Computed values

Pt5InGe (P4/mmm); DFT-PBEsol; enthalpy of formation: -0.4 eV per atom
Cs2RuCl5Br (I4mm); PET-OMat-S (machine-learned potential); bulk modulus B: 9 GPa
B4NP2Sb (P3m1); DFT (r2SCAN); density of states N(E) averaged over approximately EF ± 0.2 eV: 0.108 states/eV per atom
CuInSbS4 (Imma); hybrid DFT (HSE06); enthalpy of formation: -0.4 eV per atom
NbSe2 (P63/mmc); MVS; density of states N(E) averaged over approximately EF ± 0.4 eV: 0.596 states/eV per atom
TaNb3AsP3 (Cm), at 5 GPa; rSCAN; calculated band-gap energy: 0.0 eV
CsAgO (I4/mmm); BEEF-vdW; cell volume per atom: 29 A^3/atom; vs observed: volume = 26.96 Å³/atom (diffraction)
Zn3Se2Te (I-4m2), +1% uniaxial strain along [100]; DFT-PBEsol; cell volume per atom: 24 A^3/atom